- tetragonal La<sub>6</sub>Sn<sub>3</sub>O<sub>2</sub> (I4/mmm), ε<sub>biax</sub> = +2.4% in the (001) plane: MACE-MPA-0 (machine-learned potential) atomic volume 30 A^3/atom
- monoclinic TlTe<sub>2</sub> (C2/m): LDA (remark: doubtful: it includes the strain energy of another functional's geometry) ΔH<sub>f</sub> 0.0 eV/atom
- C4H12Br4FeP (F-43m), +2% biaxial strain in the (001) plane: HSE06+D3 net magnetic moment μ 0.2 μB/atom
- rhombohedral Ge<sub>3</sub>Si<sub>3</sub>N<sub>8</sub> (R3), ε<sub>biax</sub> = -1.5% in the (0001) plane: PBEsol (remark: without LO-TO splitting) highest Γ-point phonon frequency 926 1/cm
- trigonal Sn<sub>4</sub>S<sub>5</sub>Se<sub>2</sub>Te (P3m1), -1.5% uniaxial strain parallel to [11-20]: r²SCAN+D3(BJ) mean transverse strain ε<sub>trans</sub> 0.424 %
- Sr2NCl (R-3m): r2SCAN lowest zone-center optical phonon frequency (negative if imaginary) 109.3 1/cm
- monoclinic HfZr<sub>2</sub>O (C2), P = 12 GPa: r2SCAN a 5.466 Å, b 9.539 Å, cell length c 5.044 Å, density ρ 9.522 g/cm3, average nearest-neighbor distance 2.205 Å, d<sub>min</sub>(Zr–first shell) 2.218 Å
- cubic cesium hexafluoroiridate(IV) (Cs<sub>2</sub>IrF<sub>6</sub>) (Fm-3m), ε<sub>biax</sub> = +2% in the (111) plane: CHGNet 0.3.0 (machine-learned potential) atomic volume 22 A^3/atom; vs experimental value: unstrained Cs2IrF6 (P-3m1): volume = 18.78 Å³/atom (296 K, diffraction)
- rhombohedral C<sub>5</sub>N<sub>4</sub> (R3c), P = 3 GPa: HSE06+D3 effective mass of electrons 1.64 m₀
- monoclinic Cr<sub>3</sub>Pt<sub>7</sub> (C2/m): r2SCAN net magnetic moment μ 0.9 μB/atom; vs experimental value: Cr0.3Pt0.7 (phase not stated): saturation moment per atom = 0.52 μB (20 K, ordered alloy)
- monoclinic HfTaNb<sub>2</sub>S<sub>8</sub> (C2/m), ε<sub>biax</sub> = +1% in the (100) plane: rVV10 atomic volume 21 A^3/atom
- Be3HgZn3Te7 (R3m): SevenNet-0 (machine-learned potential) (remark: without LO-TO splitting) highest Γ-point phonon frequency 434 1/cm